Computed values

compound	space group	system	method	result	expt.
GaAl2N3	P3m1	pressurized to 1.5 GPa	DFT (r2SCAN)	lowest optical phonon at the zone centre (negative if imaginary) 149.6 cm⁻¹; mean lattice thermal conductivity at 300 K 147.7 W/(m K); lattice thermal conductivity across the c axis at 300 K 176.6 W/(m K); lattice thermal conductivity along the c axis at 300 K 90.04 W/(m K); mean lattice thermal conductivity at 300 K with a single isotope of each element 156.7 W/(m K)	-
Ba3P2O2Se6	P-3m1	+1.5% biaxial strain in the (0001) plane, other dimensions held	DFT (PBEsol)	lowest optical phonon at the zone centre (negative if imaginary) -39.60 cm⁻¹	-
WRuSiGe3	Amm2	-	DFT (PBEsol)	lowest optical phonon at the zone centre (negative if imaginary) 70.96 cm⁻¹	-
Sc3As2	R-3m	-	PET-OMat-S (machine-learned potential)	lowest optical phonon at the zone centre (negative if imaginary) 95.78 cm⁻¹	-
phosphorus	R-3m	-	HSE06+D3	lowest optical phonon at the zone centre (negative if imaginary) 23.87 cm⁻¹	-
stannite CZTSe	-	-1.6% axial strain in the [110] direction	DFT (r2SCAN)	lowest optical phonon at the zone centre (negative if imaginary) 58.87 cm⁻¹	-
Cu2CdHfSe2Te2	Fmm2	under biaxial strain of +1% in the (001) plane, other dimensions fixed	DFT (r2SCAN)	lowest optical phonon at the zone centre (negative if imaginary) 43.05 cm⁻¹	-
In2Ga	C2/m	fixed In2Sn cell	DFT (PBEsol)	lowest optical phonon at the zone centre (negative if imaginary) 27.37 cm⁻¹	-
Ca2Pt2CoNiP4	C222	-	DFT (PBEsol)	lowest optical phonon at the zone centre (negative if imaginary) 80.73 cm⁻¹	-
Mg3SnS4	P4/mmm	-	CHGNet 0.3.0 (machine-learned potential)	lowest optical phonon at the zone centre (negative if imaginary) -110.0 cm⁻¹	-
Nb2AlC	R3m	-	DFT (r2SCAN)	lowest optical phonon at the zone centre (negative if imaginary) 179.0 cm⁻¹	-
InGa2AsSb2	P3m1	-	DFT (PBEsol)	lowest optical phonon at the zone centre (negative if imaginary) 33.42 cm⁻¹	-
La3YO	Pm-3m	pressurized to 0.5 GPa	PET-OMat-S (machine-learned potential)	lowest optical phonon at the zone centre (negative if imaginary) 84.22 cm⁻¹	-
AgInSTe	I212121	-	DFT (PBEsol)	lowest optical phonon at the zone centre (negative if imaginary) 18.23 cm⁻¹; mean lattice thermal conductivity at 300 K 0.929 W/(m K); mean lattice thermal conductivity at 300 K with a single isotope of each element 0.931 W/(m K)	-
Ag2CdSnS4	Pm	+4.5% uniaxial strain along [100]	DFT (LDA)	lowest optical phonon at the zone centre (negative if imaginary) 24.96 cm⁻¹	-
Y2ScInN4	Cmmm	-	DFT (r2SCAN)	lowest optical phonon at the zone centre (negative if imaginary) 96.61 cm⁻¹	-
HfScIn	P4/nmm	-	hybrid DFT (HSE06)	lowest optical phonon at the zone centre (negative if imaginary) 60.60 cm⁻¹	-
copper indium telluride	Pmn21	-	DFT (PBEsol)	lowest optical phonon at the zone centre (negative if imaginary) 38.15 cm⁻¹; mean lattice thermal conductivity at 300 K 5.393 W/(m K); mean lattice thermal conductivity at 300 K with a single isotope of each element 5.441 W/(m K)	CuInTe2 (I-42d): thermal conductivity = 4.4 W/(m K) (polycrystal, 98% dense, 300 K, absolute steady-state method)
Hf2WN3	Immm	-	PET-MAD-S 1.6 (machine-learned potential)	lowest optical phonon at the zone centre (negative if imaginary) -202.5 cm⁻¹	-
InGa2Te2Se	Cm	+3% biaxial strain in the (001) plane, other dimensions held	rVV10	lowest optical phonon at the zone centre (negative if imaginary) 32.92 cm⁻¹	-
monoclinic Y2O3	C2/m	+0.75% uniaxial strain along [100]	DFT (r2SCAN)	lowest optical phonon at the zone centre (negative if imaginary) 92.45 cm⁻¹	-
Cs2LiSbCl6	Fm-3m	-	DFT (PBEsol)	lowest optical phonon at the zone centre (negative if imaginary) 38.05 cm⁻¹	-
Ba2SeH2	P-3m1	-	DFT (PBEsol)	lowest optical phonon at the zone centre (negative if imaginary) 71.72 cm⁻¹; mean electronic relative permittivity 4.624; long-wavelength refractive index (mean over directions) 2.151; birefringence (extraordinary less ordinary index) -0.005	-
KRhSe2	R-3m	-	DFT (PBEsol)	lowest optical phonon at the zone centre (negative if imaginary) 102.0 cm⁻¹	-